Simulation summary

* Th2MgGa2 (space group P4/mbm), (310) surface: r2SCAN γ_surf 1.38 J m⁻²
* TiPt₆Ga (space group P4/mmm): BEEF-vdW atomic volume 15.6 A^3/atom
* PdAu6 (space group R-3m): r2SCAN mass density 17.73 g cm⁻³, decomposition energy (negative if stable) 25 meV/atom, cohesive energy E_c 3.52 eV/atom, density of states at the Fermi energy 0.28 per eV per atom
* Pb₂MgUO₆ (space group P2₁/c): HSE06 with spin-orbit coupling where it matters, over all directions electron band mass 6.95 m₀
* HfZr₁₅O₃₂ (space group I4̄2m): r2SCAN theoretical band-gap energy 4.62 eV
* C₆H₄O₄N₂ (space group P2₁/c): r²SCAN+rVV10 atomic volume 9.9 A^3/atom [observed: volume = 10.42 Å³/atom (diffraction)]
* MnAl₂ (space group P4/mmm): r2SCAN atomic volume 15.3 A^3/atom
* Ho₃GaO₆ (space group Cmc2₁): HSE06 with spin-orbit coupling where it matters, at 300 K (remark: without spin-orbit coupling) electron density-of-states effective mass (HSE06) 0.43 m₀
* Eu4As2O (space group I4/mmm): r2SCAN maximum local magnetic moment 6.82 Bohr magnetons, saturation magnetization 1.82 T, magnitude of the spin polarization at the Fermi level 99 %, FM stabilisation energy against the most favourable competing order 9 meV per magnetic atom
* TmMn6Ga2Sn4 (space group P6/mmm): r2SCAN (remark: 4f levels left out) theoretical band-gap energy 0.00 eV
* Ti2HgN (space group P63/mmc): PBEsol atomic volume 13.8 A^3/atom
* Y₂Zr₃Ge₄ (space group Pnma): r2SCAN net spin moment 0.17 μ_B/atom
* ScZr₂Sb (space group P4₂/mmc): r2SCAN modulus of rigidity 40 GPa, tensile modulus 106 GPa
* SrIrGa3 (space group Cmcm), (221) surface: r2SCAN γ_surf 1.00 J m⁻²
* CaAl₂S₄ (space group Fddd): an estimate of Ce³⁺'s light (r²SCAN+U ΔSCF and a learned potential's force constants) predicted Stokes shift ΔS of the Ce³⁺ activator 0.10 eV, estimated bandwidth of each component of the Ce³⁺ emission doublet at room temperature 124 meV
* LaNiRuGe₂ (space group I4̄m2): r2SCAN modulus of rigidity 65 GPa, tensile modulus 166 GPa
* Cu₂NiTeO₆(110) slab (space group I2₁2₁2₁): r²SCAN+U γ_surf 1.09 J m⁻²
* YZr₄N₄(310) slab (space group I4/m): the study of adsorption in HSE06+D4 (starting from r²SCAN's structures) HSE06+D4 adsorption energy of hydrogen -0.87 eV, HSE06+D4 adsorption energy of chlorine -2.95 eV, E_ads(H) − E_ads(Cl) (HSE06+D4) 2.08 eV
* Sb₃O₄F (space group P2/c): r²SCAN+rVV10 modulus of rigidity 24 GPa, tensile modulus 61 GPa
* KNb4Sb5O18 (space group Cm): r²SCAN+rVV10 atomic volume 13.9 A^3/atom
* Li16Mn7MoTe8O48 (space group R3): r²SCAN+U enthalpy of formation -1.76 eV/atom
* D019 Ti₃Ga(303̄1) slab: r2SCAN γ_surf 2.09 J m⁻²
* ZrGeO₄ (space group F4̄3m): r2SCAN enthalpy of formation -2.56 eV/atom
* Tm4MgRu3 (space group Im-3m): r2SCAN mass density 10.56 g cm⁻³, decomposition energy (negative if stable) 106 meV/atom, density of states at the Fermi energy 0.67 per eV per atom
* Zr₅Pb₃Si(101̄0) slab (space group P6₃/mcm): r2SCAN r²SCAN adsorption energy E_ads of molecularly adsorbed H₂ -0.31 eV
* nickeline (NiAs): r²SCAN-L net spin moment 0.00 μ_B/atom
* La₂MgSi₂ (space group P4/mbm): r2SCAN mass density 4.66 g cm⁻³, decomposition energy (negative if stable) -53 meV/atom, cohesive energy E_c 4.51 eV/atom, density of states at the Fermi energy 0.37 per eV per atom
* CsLuCdTe₃ (space group Cmcm): r²SCAN+rVV10 theoretical smallest direct gap 1.87 eV
* WMoNiP₃ (space group C2/m): r2SCAN enthalpy of formation -0.51 eV/atom
* Mg₄Nb₂O₉ (space group P3̄c1): HSE06 enthalpy of formation -2.77 eV/atom [observed: formation enthalpy = -4424 kJ/mol (powder, DSC heat of reaction of MgO with Nb2O5)]
* Cs₂NaInF₆ (space group Fm3̄m): an optimally tuned hybrid (PBE-based) optimally tuned short-range exact-exchange fraction 40.6 %, quadratic spread of the Wannier function used to tune the functional 4.76 Å²
* BiInTeO6 (space group P-31c), (10-12) surface: r2SCAN γ_surf 0.81 J m⁻²